Computed values

We ran PBE on ordered Cd0.25Zn0.75S (P3m1) and found that its formation energy is -0.7 eV atom⁻¹.

We ran PBEsol on LuVAg (Fmm2) and found that its density of states within about 0.4 eV of the Fermi energy is 0.782 states/eV per atom and its largest local magnetic moment (spin contribution) is 2.008 μB.

We ran PBEsol on GaBPSb (R3m) and found that its formation energy is 0.0 eV atom⁻¹.

We ran PBEsol on Sr2ZrSnO6 (Amm2) (remark: doubtful) and found that its hole effective mass mh* harmonically averaged over directions is 1.402 mₑ.

When γ-CuBr (F-43m) is calculated with PBEsol (remark: without LO-TO splitting), the highest-frequency Γ mode without LO–TO splitting is 148 cm⁻¹. When CuBr (F-43m) is measured, the highest zone-centre phonon is 135 cm⁻¹ (77 K, inelastic neutron scattering).

When a sheet of PdPtSe2S2 (+2.25% uniaxial strain along a shortest lattice vector, other dimensions held) is calculated with PBEsol, the strain energy Es is 4.148 meV atom⁻¹ and the in-plane uniaxial stress (+ tensile, − compressive) is 1.195 N/m.

We ran PBEsol on ilmenite CdSnO3 (R-3) (under biaxial strain of +1.5% in the (11-20) plane) and found that its calculated bandgap energy is 1.0 eV. In experiments on unstrained CdSnO3 (ilmenite, R-3), the band gap is 3.07 eV.

We ran PBE on HgZnSeTe (R3m) and found that its formation energy is -0.3 eV atom⁻¹.

When Ta3WC4 (C2/c) is calculated with LDA, the volume is 11 Å3/atom.

We ran PBEsol on Ti2Nb2CoRu3 (Fmmm) (remark: doubtful) and found that its calculated bandgap energy is 0.0 eV.

We ran vdW-DF-cx on SrRuO3 (Imma) (remark: doubtful: it includes the strain energy of another functional's geometry) and found that its formation energy is -2.1 eV atom⁻¹.

We ran PBE on Pb2ZrSnO6 (P4mm) (on the lattice of Pb2ZrTiO6) and found that its electron effective mass m* is 0.35 mₑ.

We ran optB86b-vdW on AgCuAl2 (Pmmm) (using the AgCuIn2 cell parameters) and found that its calculated bandgap energy is 0.0 eV.

When a freestanding sheet of PbHgSe2 is calculated with PBEsol, the hole effective mass mh* harmonically averaged over directions is 0.089 mₑ.

When Ba2OI2 (Ibam) is calculated with HSE06@PBE, the calculated minimum direct band gap is 4.482 eV.

When a sheet of BiSbSe3 (+2% biaxial strain in its plane) is calculated with r²SCAN (remark: doubtful), the electron affinity is 5.2 eV.

We ran HSE06@PBE on LaBiAl2O6 (R32) and found that its calculated minimum direct band gap is 3.929 eV.

When TeSi3O8 (C2) is calculated with PBEsol (remark: doubtful), the electron effective mass m* is 4.41 mₑ.

When GeHf5N8 (F-43m) is calculated with PBE, the electron effective mass m* is 0.58 mₑ.

We ran LDA on FeNiB2 (Pmn21) (-1% biaxial strain in the (001) plane) and found that its a-axis length is 3.022 Å, its lattice parameter b is 5.002 Å, its unit-cell parameter c is 3.936 Å, its mass density is 7.598 g/cc, its mean NN distance is 1.942 Å and its shortest B–X distance (X in the first shell) is 1.832 Å.

We ran LDA on CaFCl (P4/nmm) and found that its volume is 16 Å3/atom. When CaFCl (P4/nmm) is measured, the volume is 17.23 Å³/atom (diffraction).

When AuPd4 (R-3m) is calculated with PBE, the density of states within about 0.2 eV of the Fermi energy is 1.762 states/eV per atom.

We ran SevenNet-l3i5 (machine-learned potential) on Y2TiCoO6 (Fm-3m) (remark: without LO-TO splitting) and found that its highest-frequency Γ mode without LO–TO splitting is 741 cm⁻¹.

When orthorhombic La2Ti2O7 (Cmc2_1) ((010) plane strained biaxially by -1.5%, remaining dimensions unchanged) is calculated with PBEsol (remark: without LO-TO splitting), the highest-frequency Γ mode without LO–TO splitting is 811 cm⁻¹.

When Zr2MoN3 (P-3m1) is calculated with PBE, the calculated bandgap energy is 0.0 eV.

We ran revPBE on GaAlNAs (Pmm2) (on the lattice of GaAlNP) and found that its density of states at the Fermi energy is 0.142 states/eV per atom.

When ordered W0.25Mo0.75S2 (P-6m2) is calculated with rVV10, the hole effective mass mh* harmonically averaged over directions is 0.789 mₑ, the isotropic shear modulus μ (Hill approximation) is 36.52 GPa, the Hill Young's modulus EH is 90.60 GPa, the C11 is 211.3 GPa and the C12 is 54.62 GPa.

When beta-quartz SiO2 (under biaxial strain of +1.5% in the (10-10) plane) is calculated with non-SCC DFTB (tight binding), the lowest zone-centre optic mode frequency (negative when imaginary) is 21.50 cm⁻¹.

When TiSi (Pm-3m) (1.5 GPa) is calculated with PBEsol (remark: without LO-TO splitting), the highest-frequency Γ mode without LO–TO splitting is 285 cm⁻¹.

When ordered GaP0.5Sb0.5 (F-43m) is calculated with PBE, the volume is 25 Å3/atom.

We ran LDA on FePd6Ag (P4/mmm) and found that its density of states within about 0.2 eV of the Fermi energy is 1.082 states/eV per atom, its degree of spin polarisation around EF is -26.09 % and its largest local magnetic moment (spin contribution) is 3.188 μB.

When CdZnS2 (P3m1) (+2.4% biaxial strain in the (0001) plane, other dimensions held) is calculated with PBE, the calculated bandgap energy is 1.2 eV.